{"formula": "FeInO4", "sg": "P2_1/c", "xc": "DFT (r2SCAN)", "crystallographic density D_x [g cm⁻³]": 5.990, "mean nearest-neighbour distance [Å]": 1.869, "cell length a [Å]": 5.464, "unit cell dimension b [Å]": 4.691, "c-axis length [Å]": 5.395, "conventional-cell β [deg]": 109.8}
{"formula": "Ir3Fe3Cu2", "sg": "Cmmm", "xc": "DFT (r2SCAN)", "crystallographic density D_x [g cm⁻³]": 13.96, "mean nearest-neighbour distance [Å]": 2.584, "cell length a [Å]": 7.091, "unit cell dimension b [Å]": 7.639, "c-axis length [Å]": 3.825, "average distance from the Ir site to its 12 nearest neighbors [Å]": 2.644}
{"formula": "Ga7P5As2", "sg": "I-4m2", "xc": "DFT (r2SCAN)", "crystallographic density D_x [g cm⁻³]": 4.496, "mean nearest-neighbour distance [Å]": 2.378, "cell length a [Å]": 3.896, "c-axis length [Å]": 38.58, "average distance from the Ga site to its 4 nearest neighbors [Å]": 2.386}
{"formula": "TiReFe4", "sg": "F-43m", "xc": "DFT (r2SCAN)", "crystallographic density D_x [g cm⁻³]": 9.830, "mean nearest-neighbour distance [Å]": 2.526, "cell length a [Å]": 6.761, "average distance from the Re site to its 16 nearest neighbors [Å]": 2.834}
{"formula": "HfNb2WC4", "sg": "R3m", "xc": "DFT (r2SCAN)", "crystallographic density D_x [g cm⁻³]": 10.98, "mean nearest-neighbour distance [Å]": 2.227, "cell length a [Å]": 3.171, "c-axis length [Å]": 31.06, "average distance from the Hf site to its 6 nearest neighbors [Å]": 2.283}
{"formula": "CdHfN2", "sg": "I41/amd", "xc": "DFT (r2SCAN)", "crystallographic density D_x [g cm⁻³]": 10.43, "mean nearest-neighbour distance [Å]": 2.209, "cell length a [Å]": 4.520, "c-axis length [Å]": 9.936, "average distance from the Cd site to its 6 nearest neighbors [Å]": 2.447}
{"formula": "CuHS", "sg": "Aem2", "xc": "r2SCAN+D3(BJ)", "crystallographic density D_x [g cm⁻³]": 3.567, "mean nearest-neighbour distance [Å]": 1.622, "cell length a [Å]": 5.976, "unit cell dimension b [Å]": 5.375, "c-axis length [Å]": 5.601, "average distance from the Cu site to its 2 nearest neighbors [Å]": 2.163}
{"formula": "YAlCu2O2Se2", "sg": "P4mm", "xc": "DFT (r2SCAN)", "crystallographic density D_x [g cm⁻³]": 5.885, "mean nearest-neighbour distance [Å]": 2.228, "cell length a [Å]": 3.711, "c-axis length [Å]": 8.868, "average distance from the Al site to its 4 nearest neighbors [Å]": 1.907}
{"formula": "FeZn7", "sg": "Fm-3m", "expt.": "FeZn7 (δ1, P63/mmc): density = 7.25 g/cm³", "xc": "DFT (PBEsol)", "crystallographic density D_x [g cm⁻³]": 8.036, "mean nearest-neighbour distance [Å]": 2.657, "cell length a [Å]": 7.515, "average distance from the Fe site to its 12 nearest neighbors [Å]": 2.657}
{"formula": "V6WCr", "sg": "P4/mmm", "xc": "DFT (r2SCAN)", "crystallographic density D_x [g cm⁻³]": 8.428, "mean nearest-neighbour distance [Å]": 2.573, "cell length a [Å]": 4.220, "c-axis length [Å]": 5.990, "average distance from the Cr site to its 8 nearest neighbors [Å]": 2.558}
{"formula": "HfPt7", "sg": "I4/mmm", "xc": "DFT (r2SCAN)", "crystallographic density D_x [g cm⁻³]": 20.37, "mean nearest-neighbour distance [Å]": 2.787, "cell length a [Å]": 3.970, "c-axis length [Å]": 15.97, "average distance from the Hf site to its 12 nearest neighbors [Å]": 2.798}
{"formula": "Pb5Sn2Se7", "sg": "Immm", "case": "Immm order with 29% unlike pairs", "xc": "DFT (r2SCAN)", "crystallographic density D_x [g cm⁻³]": 7.500, "mean nearest-neighbour distance [Å]": 3.045, "cell length a [Å]": 4.336, "unit cell dimension b [Å]": 6.138, "c-axis length [Å]": 30.38}
{"formula": "In4SnTe4", "sg": "Pa-3", "xc": "hybrid DFT (HSE06)", "crystallographic density D_x [g cm⁻³]": 5.719, "mean nearest-neighbour distance [Å]": 2.825, "cell length a [Å]": 13.62, "average distance from the Te site to its 3 nearest neighbors [Å]": 2.855}
{"formula": "BaRh3Pb2", "sg": "P6/mmm", "xc": "DFT (r2SCAN)", "crystallographic density D_x [g cm⁻³]": 10.70, "mean nearest-neighbour distance [Å]": 2.848, "cell length a [Å]": 6.131, "c-axis length [Å]": 4.105, "average distance from the Pb site to its 6 nearest neighbors [Å]": 2.710}
{"formula": "Y4Hf3Si3O18", "sg": "Cm", "xc": "DFT (r2SCAN)", "crystallographic density D_x [g cm⁻³]": 6.227, "mean nearest-neighbour distance [Å]": 1.873, "cell length a [Å]": 16.15, "unit cell dimension b [Å]": 5.329, "c-axis length [Å]": 9.255, "conventional-cell β [deg]": 122.3}
{"formula": "MgIrRhAl", "sg": "F-43m", "case": "+1% biaxial strain in the (001) plane", "xc": "DFT (r2SCAN)", "crystallographic density D_x [g cm⁻³]": 10.26, "mean nearest-neighbour distance [Å]": 2.631, "shortest Rh–neighbor distance in the first coordination shell [Å]": 2.631, "maximum first-shell Rh–neighbour separation r_max [Å]": 2.631, "strain perpendicular to the (001) plane [%]": -0.688}
{"formula": "SnHg2STe2", "sg": "P3m1", "xc": "DFT (PBEsol)", "crystallographic density D_x [g cm⁻³]": 7.064, "mean nearest-neighbour distance [Å]": 2.744, "cell length a [Å]": 4.700, "c-axis length [Å]": 9.919, "average distance from the Sn site to its 4 nearest neighbors [Å]": 2.779}
{"formula": "CuO", "sg": "R3m", "expt.": "CuO (monoclinic, C2/c): density = 6.4 g/cm³ (298 K)", "xc": "DFT (r2SCAN)", "crystallographic density D_x [g cm⁻³]": 5.921, "mean nearest-neighbour distance [Å]": 1.916, "cell length a [Å]": 3.119, "average distance from the Cu site to its 4 nearest neighbors [Å]": 1.937}
{"formula": "hexagonal NbB2", "expt.": "density = 6.97 g/cm³ (hexagonal), a = 3.09, c = 3.31 Å (C32)", "xc": "DFT (r2SCAN)", "crystallographic density D_x [g cm⁻³]": 6.871, "mean nearest-neighbour distance [Å]": 2.008, "cell length a [Å]": 3.103, "c-axis length [Å]": 3.320, "average distance from the Nb site to its 12 nearest neighbors [Å]": 2.442}
{"formula": "Ta2CrAg", "sg": "P4/mmm", "xc": "DFT (r2SCAN)", "crystallographic density D_x [g cm⁻³]": 13.31, "mean nearest-neighbour distance [Å]": 2.703, "cell length a [Å]": 3.095, "c-axis length [Å]": 6.795, "average distance from the Ta site to its 13 nearest neighbors [Å]": 2.885}
{"formula": "SnSc2Se4", "sg": "R-3m", "xc": "r2SCAN+rVV10", "crystallographic density D_x [g cm⁻³]": 4.939, "mean nearest-neighbour distance [Å]": 2.743, "cell length a [Å]": 3.958, "average distance from the Sc site to its 6 nearest neighbors [Å]": 2.749}
{"formula": "La2NiAlO6", "sg": "R-3", "case": "spins alternating (0001) planes", "xc": "DFT (r2SCAN)", "crystallographic density D_x [g cm⁻³]": 6.861, "mean nearest-neighbour distance [Å]": 2.018}
{"formula": "Rb2CuAuI6", "sg": "I4/mmm", "xc": "hybrid DFT (HSE06)", "crystallographic density D_x [g cm⁻³]": 4.744, "mean nearest-neighbour distance [Å]": 2.900, "cell length a [Å]": 8.291, "c-axis length [Å]": 12.15, "average distance from the Rb site to its 12 nearest neighbors [Å]": 4.215}
{"formula": "Co2BiCu2In", "sg": "P3m1", "xc": "DFT (PBEsol)", "crystallographic density D_x [g cm⁻³]": 10.38, "mean nearest-neighbour distance [Å]": 2.528, "cell length a [Å]": 4.120, "c-axis length [Å]": 6.191, "average distance from the Bi site to its 14 nearest neighbors [Å]": 3.029}
{"formula": "Ni3Ag6In2", "sg": "C2/m", "xc": "DFT (r2SCAN)", "crystallographic density D_x [g cm⁻³]": 9.993, "mean nearest-neighbour distance [Å]": 2.747, "cell length a [Å]": 8.737, "unit cell dimension b [Å]": 4.057, "c-axis length [Å]": 10.31, "conventional-cell β [deg]": 106.8}
{"formula": "Ag4Ga3", "sg": "I4mm", "xc": "DFT (r2SCAN)", "crystallographic density D_x [g cm⁻³]": 8.823, "mean nearest-neighbour distance [Å]": 2.866, "cell length a [Å]": 2.870, "c-axis length [Å]": 29.27, "average distance from the Ga site to its 12 nearest neighbors [Å]": 2.903}
{"formula": "Sr4SSe3", "sg": "Cmmm", "xc": "DFT (r2SCAN)", "crystallographic density D_x [g cm⁻³]": 4.270, "mean nearest-neighbour distance [Å]": 3.094, "cell length a [Å]": 8.801, "unit cell dimension b [Å]": 12.44, "c-axis length [Å]": 4.399, "average distance from the Sr site to its 6 nearest neighbors [Å]": 3.111}
{"formula": "Sc2CoVO6", "sg": "R3", "xc": "DFT (r2SCAN)", "crystallographic density D_x [g cm⁻³]": 4.574, "mean nearest-neighbour distance [Å]": 1.967, "cell length a [Å]": 5.171, "c-axis length [Å]": 13.91, "average distance from the Co site to its 6 nearest neighbors [Å]": 2.112}
{"formula": "Ga", "sg": "Pm-3n", "expt.": "Ga (Cmce): density = 5.9037 g/cm³ (302.9 K, solid at the melting point)", "xc": "DFT (r2SCAN)", "crystallographic density D_x [g cm⁻³]": 6.325, "mean nearest-neighbour distance [Å]": 2.713, "cell length a [Å]": 5.271, "mean radius of the first coordination shell around the gallium site [Å]": 3.037}
{"formula": "ZrMoGe4", "sg": "F222", "xc": "DFT (r2SCAN)", "crystallographic density D_x [g cm⁻³]": 7.935, "mean nearest-neighbour distance [Å]": 2.631, "cell length a [Å]": 5.028, "unit cell dimension b [Å]": 8.866, "c-axis length [Å]": 8.970, "average distance from the Zr site to its 10 nearest neighbors [Å]": 2.845}
{"formula": "Cr4InGa", "sg": "P4/nmm", "xc": "DFT (r2SCAN)", "remark": "doubtful: the cells may be in different spin or electronic states, so their differences needn't come from the stated change", "crystallographic density D_x [g cm⁻³]": 7.687, "mean nearest-neighbour distance [Å]": 2.558, "cell length a [Å]": 3.074, "c-axis length [Å]": 17.95, "average distance from the In site to its 14 nearest neighbors [Å]": 2.917}
{"formula": "K2H4CoSe2O10", "sg": "P-1", "expt.": "a = 6.587, b = 7.464, c = 5.557 Å (single crystal, single-crystal X-ray diffraction, on the paper's own axes)", "xc": "DFT (PBEsol)", "crystallographic density D_x [g cm⁻³]": 3.208, "mean nearest-neighbour distance [Å]": 1.591, "cell length a [Å]": 5.554, "unit cell dimension b [Å]": 6.524, "c-axis length [Å]": 7.593, "average distance from the Se site to its 4 nearest neighbors [Å]": 1.676}